When Zr2InN in R-3m is calculated with DFT (PBEsol), the calculated Eg is 0.0 eV.

When Ga2Al4N5P in No. 156 is calculated with r2SCAN meta-GGA (remark: without LO-TO splitting), the highest phonon wavenumber at q = 0 (without LO–TO splitting) is 811 cm⁻¹.

We ran DFT-LDA on HfNb2 in No. 189 (remark: doubtful: it includes the strain energy of another functional's geometry) and found that its formation energy is 0.3 eV/atom.

We ran HSE06 hybrid DFT on lanthanum monogermanide (LaGe) in No. 11 and found that its cell volume per atom is 27 Å³/atom. In experiments on LaGe (Cmcm), the volume is 26.46 Å³/atom (diffraction).